DFT results

Crystal & Space group & Case & Functional & Remark & Bulk modulus [GPa] & observed \\
\hline
CdSbTe2Cl & C2/m & - & DFT-PBEsol & - & 28 & - \\
Ga2 Ge1 Te1 & Aem2, No. 39 & - & MACE-MPA-0 (machine-learned potential) & - & 40 & - \\
Co1 Fe1 Ga2 Ir2 Zr2 & P-4m2, No. 115 & - & DFT-PBEsol & - & 205 & - \\
Ni2 Pd3 Ru4 & Immm, No. 71 & - & MACE-MPA-0 (machine-learned potential) & - & 204 & - \\
FeCuGa2 & P4/mmm & - & SevenNet-0 (machine-learned potential) & - & 114 & - \\
Ba2 Li2 S5 U1 & C2/m, No. 12 & - & DFT-PBEsol & - & 42 & - \\
Sn2 Ta1 Ti3 & P-3m1, No. 164 & - & PET-OMAD-S (machine-learned potential) & - & 132 & - \\
Ga5 Ni1 Sc1 & P4/mmm, No. 123 & - & SevenNet-0 (machine-learned potential) & - & 72 & - \\
Br1 P1 Po1 & P3m1, No. 156 & - & rev-vdW-DF2 & - & 48 & - \\
Mn1 Sb2 Sc3 Zr3 & P-62m, No. 189 & - & PET-OMat-S (machine-learned potential) & - & 84 & - \\
MgTaPt6 & P4/mmm & - & DFT-PBEsol & - & 246 & - \\
ordered Mg0.5Cd0.5S & P4/mmm, No. 123 & using the MgCdSe2 cell parameters & DFT-r2SCAN & - & 43 & - \\
ScSb2O4Cl & P4/mmm & on the lattice of LuSb2O4Cl & SevenNet-l3i5 (machine-learned potential) & - & 72 & - \\
PSeCl & P21/m & - & DFT (LDA) & - & 31 & - \\
Mo1 Ti1 & C2/m, No. 12 & - & EAM (force field) & - & 158 & - \\
Co2Ni2GaSb & P-6m2 & - & MACE-MPA-0 (machine-learned potential) & - & 173 & - \\
Pd3Al & I4/mmm & - & EAM (force field) & doubtful: it relaxed to a cell whose proportions differ from the given one's by over 8% & 148 & - \\
Co3 Ir1 Ni2 & Amm2, No. 38 & - & SevenNet-0 (machine-learned potential) & - & 203 & - \\
Sn3GePb10 & R3m & - & PET-MAD-S 1.6 (machine-learned potential) & - & 35 & - \\
La1 Mn1 N1 Si1 & P4/nmm, No. 129 & - & PET-OMat-S (machine-learned potential) & - & 135 & - \\
Ba2 Pb1 Zn2 & C2/c, No. 15 & - & PET-OMAD-S (machine-learned potential) & - & 28 & - \\
Co2B3 & P63/mmc & - & DFT-PBEsol & - & 282 & - \\
AuAg & I41/amd & started as I41/amd & DFT-PBEsol & - & 146 & - \\
CoPdS2 & P-6m2 & - & MACE-MPA-0 (machine-learned potential) & - & 109 & - \\
Cu7 Rh1 & Fm-3m, No. 225 & - & PET-OMat-S (machine-learned potential) & - & 155 & - \\
SrCa3Ir2Ag2N2 & Fmmm & - & SevenNet-0 (machine-learned potential) & - & 58 & - \\
Ag1 As2 K5 & R-3m, No. 166 & - & DFT-r2SCAN & - & 20 & - \\
H6 Mo1 Ni1 & R-3m, No. 166 & - & DFT-HSE06 & - & 164 & - \\
In1 Pt3 & I4/mmm, No. 139 & - & HSE12s & - & 213 & - \\
P1 Ta1 & Fm-3m, No. 225 & - & DFT-PBEsol & - & 200 & P1 Ta1 (I41md): bulk modulus 225 GPa (synchrotron XRD in a diamond anvil cell) \\
N2 Pb1 Si1 Ti4 & P-6m2, No. 187 & - & PET-OMat-S (machine-learned potential) & - & 148 & - \\
Mg1 Mn4 S3 Se2 & R3m, No. 160 & - & DFT-r2SCAN & not the ground state & 60 & - \\